Computed values

With DFT (PBEsol), we obtain for In$_7$PAs$_4$Sb$_2$ [R3m, no. 160] ((10$\bar{1}$0) in-plane biaxial strain of +4.5%) a strain energy per atom of 32.61 meV/atom and a half-trace of the in-plane stress tensor (compression negative) of 3.750 GPa.
Calculations on ZnPtRuTi [F$\bar{4}$3m, no. 216] with MACE-MPA-0 (machine-learned potential) yield a ΔE$_f$ of -0.64 eV atom⁻¹.
Measurements on Pd3Y (Pm-3m) find a volume of 16.89 Å³/atom (diffraction). With MACE-MPA-0 (machine-learned potential), we obtain for L12 Pd$_3$Y [Pm$\bar{3}$m, no. 221] an atomic volume of 18.1 Å^3/atom.
Calculations on NiW$_3$Ti$_2$ [C2, no. 5] with MACE-MPA-0 (machine-learned potential) (remark: doubtful: the cell is unstable against strain in DFT) yield a G$_{VRH}$ of 41.28 GPa, a Young's modulus (Voigt–Reuss–Hill average) of 116.7 GPa, a Poisson's ratio (Hill) of 0.414, a polycrystalline longitudinal sound velocity of 4.721 km/s, an aggregate shear-wave velocity V$_S$ of 1.809 km/s and an elastic Debye temperature θ$_D$ of 245.1 K.
With N12, we obtain for MoPO5 [C2/c] a highest spin moment of any atom of 0.840 μ_B.
With DFT (r2SCAN), we obtain for HgCdTe$_2$ [P4/mmm, no. 123] a DOS within ~0.2 eV of E$_F$ of 0.446 states/eV per atom, an average Fermi velocity of 6.317 10⁵ m/s, a G$_{VRH}$ of 22.01 GPa, a Young's modulus (Voigt–Reuss–Hill average) of 58.07 GPa, an elastic stiffness coefficient c$_{11}$ of 83.59 GPa and an elastic stiffness coefficient c$_{12}$ of 42.31 GPa.
Calculations on In$_2$Sr$_3$Ge$_4$ [C2/m, no. 12] with DFT (PBEsol) yield an atomic volume of 25.8 Å^3/atom.
Calculations on NiPt$_2$Nb [I4/mmm, no. 139] with DFT (PBEsol) yield a bulk modulus of 270 GPa.
With DFT (r2SCAN), we obtain for HfSnPt2S8 [P2/m] (+2% biaxial strain in the (001) plane) a computed band gap of 0.00 eV.
Calculations on Sr$_2$Cs$_2$PAs [P4mm, no. 99] ((001)-plane biaxial strain: -2.25%, cell clamped out of plane) with hybrid DFT (HSE06) yield an average distance from each atom to its closest neighbor of 3.219 Å, a shortest bond length from Cs to its first coordination sphere of 3.534 Å and a d$_{max}$ from Cs to its first coordination shell of 3.554 Å.
With DFT (r2SCAN), we obtain for In$_7$P$_2$AsSb$_4$ [R3m, no. 160] an atomic volume of 31.5 Å^3/atom.
Calculations on RhInF$_6$ [R$\bar{3}$, no. 148] with DFT (LDA) (remark: without LO-TO splitting) yield a highest optical phonon frequency at Γ of 583 1/cm.
Calculations on Pd$_6$MnTa [P4/mmm, no. 123] with DFT (PBEsol) yield a bulk modulus of 207 GPa.
With AK13, we obtain for W$_2$PbSrS$_8$ [I$\bar{4}$, no. 82] (remark: doubtful) a hole effective mass (harmonic mean over directions) of 1.748 mₑ.
With hybrid DFT (HSE06), we obtain for TiHfGe [P4/nmm, no. 129] ((110) in-plane biaxial strain of +3%) a computed band gap of 0.00 eV.
Calculations on BaCuPSe4 [I-4] with LAK (remark: doubtful: it includes the strain energy of another functional's geometry) yield a ΔE$_f$ of -0.78 eV atom⁻¹.
Calculations on Mo$_3$Nb$_2$Se$_{10}$ [Cm, no. 8] (external pressure of 1 GPa) with rVV10 yield an atomic volume of 21.3 Å^3/atom.
With PET-OMat-S (machine-learned potential), we obtain for RhFe$_4$Mn$_5$ [P4/mmm, no. 123] a G$_{VRH}$ of 73.65 GPa, a Young's modulus (Voigt–Reuss–Hill average) of 197.4 GPa, an elastic stiffness coefficient c$_{11}$ of 248.3 GPa, an elastic stiffness coefficient c$_{12}$ of 172.4 GPa, an elastic stiffness coefficient c$_{13}$ of 187.0 GPa and an elastic stiffness coefficient c$_{33}$ of 272.0 GPa.
With SevenNet-0 (machine-learned potential), we obtain for NiPtCo$_4$ [Pmm2, no. 25] a wavenumber of the lowest-lying optical phonon at the Brillouin zone centre (negative if imaginary) of 67.62 1/cm.
With DFT (r2SCAN), we obtain for Sn$_2$K$_2$O$_5$ [C2/m, no. 12] (remark: doubtful) a hole effective mass (harmonic mean over directions) of 4.603 mₑ.
Calculations on C$_{10}$H$_4$Br$_2$N$_4$S$_4$ [P2$_1$/c, no. 14] (external pressure of 3 GPa) with DFT (LDA) yield an electron band mass of 1.52 mₑ.
Experiment gives unstrained Pt3Fe (Pm-3m) a volume of 14.42 Å³/atom (diffraction). Calculations on Pt$_3$Fe [I4/mmm, no. 139] ((001) in-plane biaxial strain of +0.75%) with EAM (force field) yield an atomic volume of 13.9 Å^3/atom.
Calculations on Mn2FePtNi2 [P4mm] with MACE-MPA-0 (machine-learned potential) yield a bulk modulus of 158 GPa.
Calculations on Ga$_3$Co$_{12}$Ir [P4/mmm, no. 123] with DFT (PBEsol) yield a computed band gap of 0.00 eV.